DFT results

Pd2USi2 in I4/mmm, +2.4% biaxial strain parallel to (001)
functional: MS1
volume per atom: 16.7 Å3/atom
experimental value: unstrained Pd2USi2 (I4/mmm): volume 17.67 Å³/atom (diffraction)

SnPdSc in P-62m, [0001] axis strained uniaxially by +1%
functional: PET-OMat-S (machine-learned potential)
volume per atom: 19.9 Å3/atom

GaAu2RhSc4 in R-3m
functional: r2SCAN+rVV10
volume per atom: 18.4 Å3/atom

PtLa4Se3 in Cmmm, [010] axis strained uniaxially by -1%
functional: DFT (PBEsol)
volume per atom: 27.2 Å3/atom